DFT results

## zircon-type ScVO4 (I41/amd)
PBEsol results
calculated band gap: 2.58 eV
measured: optical gap = 3.49 eV (77 K, lowest band of the luminescence excitation spectrum)

## cubic MgLaCu₂ (Fm3̄m), +3.6% biaxial strain in the (111) plane, other dimensions held
r2SCAN results
remark: without LO-TO splitting
highest zone-center phonon frequency: 219 cm⁻¹

## trigonal CaScNi₂Ga₂ (P3̄m1)
HISS results
bulk modulus: 75 GPa

## tetragonal magnesium dicarbide (P4₂/mnm), -0.8% biaxial strain in the (110) plane
PBEsol results
lowest optical phonon at the zone centre (negative if imaginary): -114.0 cm⁻¹
mean electronic relative permittivity: 4.334
long-wavelength refractive index (mean over directions): 2.082

## monoclinic BaCa₃CdTe₅ (Cm), on the lattice of BaSrCa3Te5
PBEsol results
remark: without LO-TO splitting
highest zone-center phonon frequency: 181 cm⁻¹

## ScZr5 (P-62m)
PBEsol results
lowest optical phonon at the zone centre (negative if imaginary): 90.39 cm⁻¹

## hexagonal Zr₂Pt₂GaAl (P6̄m2)
MACE-MPA-0 (machine-learned potential) results
bulk modulus: 135 GPa

## orthorhombic CsCuSe (Cmcm)
MACE-MPA-0 (machine-learned potential) results
volume: 44.2 Å³ per atom